Computed values

Crystal	Symmetry	Method	Remark	Net magnetic moment [μB/atom]	experimental value
NiP<sub>4</sub>Si<sub>5</sub>	I-4	r2SCAN+rVV10	-	0.0	-
C15 Fe<sub>2</sub>Sc	-	r²SCAN	-	1.1	Fe2Sc (P63/mmc): saturation moment per atom 0.7733 μB (powder, 4 K, magnetometry)
CsMgSb	P6<sub>3</sub>/mmc	r2SCAN+rVV10	-	0.0	-
NbTe	Fm-3m	GGA-PBEsol	the magnetic order is undecided	0.0	-